Calculated properties

trigonal Pd2AgTe3 (P-3m1) by r2SCAN meta-GGA -> reflectance (450 nm) 61 %, reflectance (550 nm) 58 %, reflectance (633 nm) 63 %, reflectance (650 nm) 63 %
monoclinic Pt8PdCo2 (C2/m) by r2SCAN meta-GGA -> resistivity times mean free path along worst axis 13.5 ×10⁻¹⁶ Ω m², spin polarisation of current 7 %
Co6ZnGa5 (Cmmm) by r2SCAN meta-GGA -> mean Bader charge (Co) -0.29 e, mean Bader charge (Zn) 0.25 e, mean Bader charge (Ga) 0.30 e
monoclinic VSrF7 (P2_1/m) by r2SCAN meta-GGA -> elastic constant (C44) 31.1 GPa, elastic constant (C55) 37.1 GPa, elastic constant (C66) 23.1 GPa, elastic constant (C15) -0.1 GPa, elastic constant (C25) -3.8 GPa, elastic constant (C35) 18.1 GPa
monoclinic AuHgSe (C2/m) by HSE06 hybrid DFT -> calculated band gap 0.78 eV
orthorhombic Cu4BaAs2 (Cmmm) by r2SCAN meta-GGA -> states at the Fermi level per eV per atom of its element (Ba 5d) 0.31, states at the Fermi level per eV per atom of its element (Cu 3d) 0.19, states at the Fermi level per eV per atom of its element (As 4s) 0.015, states at the Fermi level per eV per atom of its element (As 4p) 0.61
monoclinic IrNi2Sr2 (C2/c) by r2SCAN meta-GGA -> mean Bader charge (Sr) 1.29 e, mean Bader charge (Ni) -0.61 e, mean Bader charge (Ir) -1.36 e
CaMg2AgIn4 (R-3m) by r2SCAN meta-GGA -> permittivity at 633 nm (ε1) -19, permittivity at 633 nm (ε2) 15
triclinic Nb4TaSc (P-1) by r2SCAN meta-GGA -> resistivity times mean free path along worst axis 12.8 ×10⁻¹⁶ Ω m²
Cs2PbMnBr6 (P-3m1) by r²SCAN+U+rVV10 -> energy above hull 36 meV/atom, density 4.65 g/cm³, formation energy with spin-orbit coupling -1.501 eV/atom
trigonal PdO2 (palladium dioxide) (P-3m1) by r²SCAN+rVV10 -> mean electron effective mass 0.81 electron masses
tetragonal PtSc2Si2 (P4/mbm) by r2SCAN meta-GGA -> states at Fermi level with spin-orbit coupling 0.37 per eV per atom, cohesive energy with spin-orbit coupling 5.61 eV/atom
tetragonal IrCa2O4 (I4_1/acd) by r2SCAN meta-GGA -> volume 12.6 Å³ per atom [measured: IrCa2O4 (P-62m): volume = 11.70 Å³/atom (diffraction)]
orthorhombic TaAg3Te2Se2 (Cmm2) by r²SCAN+rVV10 -> mean Bader charge (Ag) 0.15 e, mean Bader charge (Ta) 1.57 e, mean Bader charge (Te) -0.37 e, mean Bader charge (Se) -0.65 e
tetragonal InPb2I5 (I4/mcm) by r²SCAN+rVV10 -> volume 37.0 Å³ per atom
Heusler YCu2In (Fm-3m) by r2SCAN meta-GGA -> mean Bader basin volume (Y) 14.9 Å³, mean Bader basin volume (Cu) 17.6 Å³, mean Bader basin volume (In) 21.7 Å³